compound & symmetry & case & method & result & experiment \\
\hline
LaAg2Au2In & Imm2 & - & PBEsol & volume per atom 20.5 Å³ per atom & - \\
ZrTiPt2Si2 & P-4m2 & -4.5% biaxial strain in the (001) plane & r²SCAN & out-of-plane strain normal to (001) 5.506 % & - \\
A15-type V$_3$Ge & - & +1.2% uniaxial strain parallel to [110] & r2SCAN+rVV10 & volume per atom 13.2 Å³ per atom & unstrained V3Ge (Pm-3n): volume = 13.61 Å³/atom (diffraction) \\
MgZn$_2$Al$_2$O$_6$ & R3m & - & r²SCAN & low-frequency dielectric constant 9.7 & - \\
LaAgTe & P4/nmm & -0.75% uniaxial strain parallel to [100] & PET-MAD-S 1.6 (machine-learned potential) & volume per atom 30.0 Å³ per atom & - \\
Mg3PCl3 & Pm & - & r²SCAN & cell parameter a 6.589 angstrom; cell length b 4.184 angstrom; unit-cell edge length c 6.936 angstrom; calculated density 1.826 g/cm³; mean nearest-neighbor separation 2.426 angstrom; conventional unit cell angle β 90.87 ° & - \\
HgBe3S2Se2 & Cmm2 & - & HISS & calculated band gap 3.20 eV & - \\
VMoSi4 & C2/m & - & r²SCAN & mean V-site bond distance (CN = 10) 2.567 angstrom & - \\